Calculations on cubic SrTiO3 (space group Pm-3m, No. 221) with SCAN yield a volume of 12 Å³/atom. In experiments on it, the volume is 11.91 Å³/atom (diffraction).
With DFT-PBE, we obtain for ordered Ba0.5Sr0.5TiO3 (space group I4mm, No. 107) (biaxially strained by +1.2% in the (001) plane) a volume of 13 Å³/atom.
Calculations on ordered WS1.25Se0.75 (space group Cm, No. 8) (Cm-ordered, unlike-pair fraction 50%) with GFN1-xTB (tight binding) (remark: doubtful: it relaxed to a cell whose proportions differ from the given one's by over 8%) yield a volume of 18 Å³/atom.
With MACE-MPA-0 (machine-learned potential), we obtain for K2TeBr6 (space group Fm-3m) (at 2 GPa) a volume of 33 Å³/atom. Experiment gives K2TeBr6 (Fm-3m) at ambient pressure a volume of 34.47 Å³/atom (diffraction).
Calculations on Tl2CsScF6 (space group I4/m, No. 87) (pressurized to 8 GPa) with DFT (r2SCAN) yield a volume of 17 Å³/atom.
With PET-MAD-S 1.6 (machine-learned potential), we obtain for ordered In0.5Al0.5N (space group P-6m2, No. 187) (pressurized to 4 GPa) a volume of 12 Å³/atom.
Calculations on In3Al3N2As4 (space group P3m1) (at 1 GPa) with PET-OMat-S (machine-learned potential) yield a volume of 21 Å³/atom.
With MACE-MPA-0 (machine-learned potential), we obtain for CaPbHf2O6 (space group Amm2, No. 38) (pressurized to 5 GPa) a volume of 13 Å³/atom.
With DFT-PBEsol, we obtain for Ga4PN2Sb (space group I-42m, No. 121) a volume of 17 Å³/atom.
Calculations on lithiophilite (LiMnPO4) with PET-OMat-S (machine-learned potential) yield a volume of 11 Å³/atom. When it is measured, the volume is 10.81 Å³/atom (diffraction).
With DFT-PBEsol, we obtain for TiCoNi2Si8 (space group Cmmm) a volume of 14 Å³/atom.
Calculations on LiCu2P2 (space group I4/mmm) (+1.2% uniaxial strain along [001]) with DFT-PBE yield a volume of 14 Å³/atom. As measured, unstrained LiCu2P2 (I4/mmm) has a volume of 14.43 Å³/atom (diffraction).
Calculations on Ba4BiSb (space group I4mm, No. 107) (biaxially strained by -2.4% in the (001) plane) with DFT-PBE yield a volume of 44 Å³/atom.
Calculations on Bi2Se3 (space group Pnma, No. 62) (biaxially strained by -3% in the (010) plane) with DFT (LDA) yield a volume of 26 Å³/atom. As measured, unstrained Bi2Se3 (Pnma) has a volume of 28.11 Å³/atom (diffraction).
Calculations on ordered LuIn0.5Ga0.5Se3 (space group P-3m1, No. 164) with DFT-PBE yield a volume of 29 Å³/atom.
With DFT-PBE, we obtain for Re2Cr (space group P-3m1) (-2.4% biaxial strain in the (10-10) plane) a volume of 14 Å³/atom.